When LuPtGa₂ in P4/mmm, No. 123 is calculated with DFT (PBEsol), the DOS within ~0.2 eV of EF is 0.482 states/eV per atom and the average Fermi velocity is 7.262 10⁵ m/s. When Si₂CGe in P3m1, No. 156 is calculated with DFT (PBEsol), the ΔEf is 0.35 eV atom⁻¹. When Cd₅ZnS₆ in P3m1, No. 156 (-1% biaxial strain parallel to (0001)) is calculated with Stillinger-Weber (force field), the V/N is 23.5 Å³/atom. We ran DFT (r2SCAN) on SrCaGaTaO₆ in I4̄, No. 82 (remark: doubtful) and found that its direction-averaged hole mass mh (harmonic mean) is 1.911 m_0. We ran DFT (PBE) on RuCo₂Ni₂Si₁₀ in R3̄m, No. 166 (+1% biaxial strain parallel to (0001)) and found that its DOS within ~0.4 eV of EF is 0.289 states/eV per atom, its strain energy is 2.713 meV/atom and its mean in-plane normal stress in the tension-positive convention is 3.026 GPa. When SrPd₂As₂ in I4/mmm, No. 139 (at 2 GPa) is calculated with PET-MAD-S 1.6 (machine-learned potential), the V/N is 19.4 Å³/atom. When SnMgGe₂N₄ in Cm, No. 8 is calculated with DFT (PBEsol), the direction-averaged hole mass mh (harmonic mean) is 0.807 m_0. We ran DFT (PBEsol) on Mg₂LaTe₃F in P6̄m2, No. 187 (under biaxial strain of +2.4% in the (0001) plane, other dimensions fixed) and found that its strain energy is 12.74 meV/atom and its mean in-plane normal stress in the tension-positive convention is 3.334 GPa. When Ga3PAsSb in Imm2 (+2.4% uniaxial strain along [001], other dimensions held) is calculated with DFT (PBEsol), the mean NN distance is 2.475 Å, the minimum first-shell distance around Sb is 2.609 Å and the maximum first-shell bond length around antimony is 2.611 Å. We ran DFT (PBEsol) on Mg3MnZn2O6 in P3m1 (P3m1 order with 0% unlike pairs) and found that its DOS within ~0.4 eV of EF is 0.046 states/eV per atom, its degree of spin polarisation around EF is 66.90 %, its maximum local spin moment is 3.819 μB and its energy difference ΔE with respect to the P3m1 arrangement having 25% dissimilar-atom pairs is -0.658 meV/atom. In the lab, HgTe (coloradoite, F-43m) shows a density of 8.09 g/cm³ (given as specific gravity of mineral). When rock salt HgTe in Fm3̄m, No. 225 (relaxed from the rocksalt structure) is calculated with DFT (PBEsol), the calculated density is 10.04 g/cm³, the mean NN distance is 3.005 Å, the lattice parameter along the a axis is 6.010 Å and the minimum pair distance r_min around Hg sites is 3.005 Å. We ran DFT (r2SCAN) on Mo₃Mn₃IrPt in Pm, No. 6 and found that its DOS within ~0.2 eV of EF is 1.108 states/eV per atom. We ran DFT (PBEsol) on LiGaC in F4̄3m, No. 216 and found that its CBM effective mass is 0.29 m_0. When Hf₄ZrC₄O in R3m, No. 160 (-0.8% [11̄00] uniaxial strain) is calculated with DFT (PBE), the lattice parameter along the a axis is 3.274 Å, the c-axis length is 40.24 Å, the calculated density is 11.54 g/cm³, the mean NN distance is 2.274 Å, the minimum first-shell distance around Hf is 2.223 Å and the maximum first-shell bond length around hafnium is 2.385 Å. In the lab, PbSe0.5Te0.5 (alloy, Fm-3m) at ambient pressure shows a band gap of 0.3 eV (300 K, optical gap). When Pb₂SeTe in P6̄m2, No. 187 (at 8 GPa) is calculated with DFT (PBEsol), the computed Eg is 0.22 eV. Experimentally, LiCoO2 (R-3m) has a shear modulus of 80 GPa (pulse-echo ultrasound) and a Young's modulus of 191 GPa (nanoindentation). When layered LiCoO₂ is calculated with DFT (PBEsol), the Hill-averaged shear modulus GH is 92.12 GPa, the polycrystalline Young's modulus (Hill) is 232.0 GPa, the C11 is 370.1 GPa, the C12 is 113.9 GPa, the C13 is 76.26 GPa and the C33 is 225.7 GPa. We ran DFT (LDA) on AlB₃N₂As₂ in Pmm2, No. 25 and found that its DOS within ~0.2 eV of EF is 0.239 states/eV per atom. When Pb2Si6C7Ge in P3m1 (-2.4% biaxial strain in the (0001) plane) is calculated with rev-vdW-DF2, the computed Eg is 0.00 eV. When Bi₂Te₂S in R3̄m, No. 166 (under biaxial strain of +3.6% in the (0001) plane, other dimensions fixed) is calculated with PBE+D3(BJ), the mean NN distance is 3.058 Å, the minimum first-shell distance around Te is 3.078 Å and the maximum first-shell bond length around tellurium is 3.078 Å. We ran PBE+D3(BJ) on Hf₂TiSnS₈ in Cm, No. 8 (+1.5% biaxial strain parallel to (100)) and found that its maximum first-shell bond length around titanium is 2.548 Å and its ε⊥ (normal to the (100) plane) is -0.842 %. We ran PET-MAD-S 1.6 (machine-learned potential) on Li6SiWTe8 in P-42m (+0.8% biaxial strain in the (001) plane) and found that its strain energy is 0.238 meV/atom and its mean in-plane normal stress in the tension-positive convention is 0.134 GPa. We ran GLLB-SC on SnZnS₂ in P6̄m2, No. 187 (at 1 GPa) and found that its CBM effective mass is 0.64 m_0. We ran DFT (r2SCAN) on Zr₂N in P4₂/mnm, No. 136 (at 4 GPa) (remark: doubtful: two programs disagree under PBEsol) and found that its V/N is 15.8 Å³/atom. Experimentally, NiWO4 (P2/c) has an ordered moment of 2.25 μB (for Ni, by neutron diffraction, on a single crystal). We ran DFT (PBEsol) on NiWO4 in P2/c (remark: not the ground state) and found that its maximum local spin moment is 1.499 μB. We ran PET-MAD-S 1.6 (machine-learned potential) on InTe₂ in P3̄m1, No. 164 (+1% biaxial strain parallel to (001)) and found that its mean in-plane normal stress in the tension-positive convention is 0.688 GPa. We ran DFT (PBE) on MnZn5Te6 in P3m1 and found that its lattice parameter along the a axis is 4.381 Å, its c-axis length is 21.64 Å, its calculated density is 5.298 g/cm³ and its mean NN distance is 2.687 Å. We ran DFT (LDA) on TiPtS4 in P2/m (remark: doubtful: it includes the strain energy of another functional's geometry) and found that its ΔEf is -0.96 eV atom⁻¹. When Mn₂Fe₂PdNi₃ in P4mm, No. 99 (+1.5% uniaxial deformation along [001], cell otherwise fixed) is calculated with DFT (PBEsol), the mean NN distance is 2.513 Å, the minimum first-shell distance around Fe is 2.482 Å and the maximum first-shell bond length around iron is 2.657 Å. We ran DFT (r2SCAN) on K6V6NiO14 in R-3 and found that its net spin moment is 0.45 μB/atom. In experiments on Ba0.5Sr0.5TiO3 (alloy, Pm-3m), the optical gap is 3.05 eV (film, spin-coated at 5500 rpm on Si, annealed at 850 C, Tauc plot from reflectance). When BaSrTi₂O₆ in P4/mmm, No. 123 (-0.5% biaxial strain parallel to (110)) is calculated with DFT (PBEsol), the computed Eg is 1.80 eV. When Co₃NiSi₈ in Pm3̄m, No. 221 (at 16 GPa) is calculated with DFT (PBEsol), the lattice parameter along the a axis is 5.210 Å, the calculated density is 5.404 g/cm³, the mean NN distance is 2.253 Å, the minimum first-shell distance around Ni is 2.270 Å, the maximum first-shell bond length around nickel is 2.270 Å and the relative volume variation is -6.933 %. When AgCuSn₂ in P3̄m1, No. 164 is calculated with LDA (VWN), the DOS within ~0.2 eV of EF is 0.347 states/eV per atom and the average Fermi velocity is 10.57 10⁵ m/s.